DFT results

When CrMoN2 (P-3m1) is calculated with DFT (PBEsol), the lowest zone-center optical phonon frequency (negative if imaginary) is 183.2 1/cm.
We ran GFN1-xTB (tight binding) on ordered Sn0.5Ge0.5 (P63mc, #186) and found that its isotropic aggregate V_S is 1.998 km s⁻¹ and its Debye temperature Θ_D from the average sound velocity is 219.3 K.
We ran PW91 on In1 Mg5 (R32, #155) (in the Mg5Au lattice) (remark: doubtful) and found that its electronic density of states near the Fermi level (within about 0.2 eV) is 0.395 states/eV per atom.
We ran DFT (PBE) on Na3WN3 (Cc) (+1.5% biaxial strain in the (010) plane) and found that its atomic volume is 16.0 Å3/atom. Experiment gives unstrained Na3WN3 (Cc) a volume of 15.37 Å³/atom (293 K, diffraction).